NiPt3GeSi3 (Pm, No. 6) / DFT (r2SCAN) / calculated Eg 0.0 eV
Al2Ga (P-3m1, No. 164) / DFT (PBE) / lattice constant a 2.878 Å / unit-cell parameter c 7.154 Å / density 4.003 g/cm³ / nearest-neighbor distance averaged over all atoms 2.878 Å
Mo2CoCsO8 (P-1, No. 2) / PBE+U / volume 19 Å^3/atom
TiZrW2N4 (Pmm2, No. 25) / DFT (PBEsol) / density 11.39 g/cm³ / nearest-neighbor distance averaged over all atoms 2.148 Å / lattice constant a 3.030 Å / cell parameter along the b axis 4.296 Å / unit-cell parameter c 6.303 Å / mean distance d_avg of the 6 nearest atoms from the W site 2.171 Å
PtMnSr2O6 (P4/mmm, No. 123) / PET-OMat-S (machine-learned potential) / elastic tensor component C44 67.66 GPa
Ni4FeMn3 (Cmmm, No. 65) / DFT (PBE) / E_f 0.0 eV atom⁻¹
HfAl2CaO6 (I-42m, No. 121) / MACE-MPA-0 (machine-learned potential) / volume 10 Å^3/atom
Sc3InN4 (I4/mmm), +2% biaxial strain in the (001) plane, other dimensions held / DFT (PBEsol) (remark: doubtful) / E_strain 12.86 meV per atom
GeSb2Se2Te2, sheet, +1.2% biaxial strain in its plane / DFT (PBEsol) / calculated direct band gap 0.513 eV
orthorhombic tridymite (silica) (C2221, No. 20) / non-SCC DFTB (tight binding) / volume 14 Å^3/atom; vs experiment: volume 15.08 Å³/atom (diffraction)
Tl2Cr3Se6O18 (P1, No. 1) / PBE+U / lattice constant a 4.964 Å / cell parameter along the b axis 10.22 Å / unit-cell parameter c 10.35 Å
Sn4S5Se3 (P3m1, No. 156) / PBEsol+D3(BJ) / electron effective mass m* 0.31 m₀
In6Se7 (P21/m, No. 11), -1% uniaxial strain parallel to [100] / DFT (r2SCAN) / E_strain 0.468 meV per atom / tension-positive uniaxial stress -0.553 GPa
RuSr2O2S2 (Imm2, No. 44), biaxially strained by -1% in the (001) plane / DFT (r2SCAN) / E_strain 2.762 meV per atom / mean in-plane stress σ∥ (positive = tensile) -2.282 GPa
BaCo2AsPO8 (R3), -1% biaxial strain in the (0001) plane / DFT (PBE) / net magnetic moment μ 0.5 Bohr magnetons per atom
CdSnTe2 (R3m, No. 160) / optB88-vdW / calculated Eg 0.4 eV
Cd4S3Se (Cm, No. 8), external pressure of 2 GPa / HSE06@PBE / calculated direct band gap 1.813 eV
TiZrSi2 (Pmmn, No. 59), external pressure of 12 GPa / DFT (LDA) / average DOS within approximately ±0.2 eV of the Fermi level 0.365 states/eV per atom
ZnPdMn2 (P4/mmm, No. 123), biaxially strained by +1.2% in the (001) plane / DFT (PBEsol) (remark: not the ground state) / average DOS within approximately ±0.2 eV of the Fermi level 0.632 states/eV per atom / average vF 4.417 10⁵ m/s / spin polarization near the Fermi level -39.71 % / max. atomic spin moment ms 3.672 μ_B
Cs2ZrF4Br2 (P4/mmm) / PET-MAD-S 1.6 (machine-learned potential) / lowest zone-center optical phonon frequency (negative if imaginary) 36.66 cm⁻¹
AlGa (R-3m, No. 166) / DFT (PBE) / average DOS within approximately ±0.2 eV of the Fermi level 0.419 states/eV per atom
orthorhombic lithium indium diselenide, biaxially strained by -2% in the (010) plane / DFT (PBEsol) / electron effective mass m* 0.21 m₀
zinc-blende AlAs (F-43m), -3% uniaxial strain along [111] / DFT (PBEsol) / E_strain 8.154 meV per atom / tension-positive uniaxial stress -3.749 GPa
Mo6SbS8 (R-3), +3% biaxial strain in the (0001) plane / DFT (LDA) / average DOS within approximately ±0.4 eV of the Fermi level 0.464 states/eV per atom / E_strain 14.73 meV per atom / mean in-plane stress σ∥ (positive = tensile) 4.166 GPa
Al2NP (R3m, No. 160), -2.25% uniaxial strain parallel to [0001] / r2SCAN+D3(BJ) (remark: doubtful: the gap is so narrow that the bands may be crossed or inverted) / calculated Eg 0.1 eV
RbCdF3 (rubidium cadmium fluoride) (Pm-3m, No. 221), fixed CsCdF3 cell / DFT (PBE) / calculated direct band gap 4.157 eV
WTeMo2O12 (Cm, No. 8), biaxially strained by -1% in the (001) plane / optB88-vdW / E_strain 3.013 meV per atom / mean in-plane stress σ∥ (positive = tensile) -3.430 GPa
In3GaSc2N6 (Cm, No. 8), biaxially strained by -2% in the (100) plane / DFT (PBEsol) / electron effective mass m* 0.19 m₀
In2S2Se (P-3m1) / PBE+D3(BJ) / density 4.573 g/cm³ / nearest-neighbor distance averaged over all atoms 2.498 Å / lattice constant a 3.968 Å / unit-cell parameter c 9.926 Å / mean distance d_avg of the 4 nearest atoms from the In site 2.521 Å
As2O2Te (R3m, No. 160) / rev-vdW-DF2 (remark: doubtful: the gap is so narrow that the bands may be inverted) / hole effective mass (harmonic mean over directions) 0.160 m₀
TaBiBa2O6 (I4/m, No. 87), uniaxial ε_[001] = +2.4%, ε⊥ = 0 / DFT (LDA) / lowest zone-center optical phonon frequency (negative if imaginary) 29.95 cm⁻¹
Al4NiO7 (Cmcm, No. 63) / PBE+U / E_f -3.0 eV atom⁻¹